- Ti₂Al₃Pt₃ in R3̄m, 1 + 1 superlattice: HSE06 volume 15.0 Å³ per atom
- zinc-blende mercury sulfide: r²SCAN0 volume 25.5 Å³ per atom [experimental value: volume 25.05 Å³/atom (diffraction)]
- Ba₃SrCa₄Sn₂Si₂ in P1, 2 + 2 superlattice: PET-OMat-S (machine-learned potential) volume 35.0 Å³ per atom
- Mg2ZrTiO6 in R3, 1 + 1 superlattice: SevenNet-l3i5 (machine-learned potential) volume 11.2 Å³ per atom
- HZO in P2₁, 4 + 4 superlattice: PET-OMat-S+D3(BJ) (machine-learned potential) volume 11.3 Å³ per atom
- Sr₂Au in Fm3̄m: PET-OMat-S (machine-learned potential) volume 38.2 Å³ per atom
- LuScMn₂Ru₂Si₄ in C222: r2SCAN volume 15.6 Å³ per atom
- Cs₂CeI₅Br in Cm: MACE-MPA-0+D3(BJ) (machine-learned potential) volume 44.9 Å³ per atom